Calculated properties

Ca2LaTaO6 (R-3) (+1.6% biaxial strain in the (0001) plane) was studied in GGA-PBEsol, where its lowest optical phonon frequency at Γ (imaginary shown as negative) equals 117.7 cm⁻¹, its average high-frequency dielectric constant equals 4.434, its n$_{avg}$ (long-wavelength limit, mean over directions) equals 2.106 and its extraordinary minus ordinary refractive index equals -0.018.

As$_{2}$BaCu$_{4}$ (Cmmm, no. 65) (under 15 GPa pressure) was studied in GGA-PBEsol, where its volume per atom equals 15.3 Å³/atom. In the lab, As2BaCu4 (R-3m) at ambient pressure shows a volume of 18.09 Å³/atom (diffraction).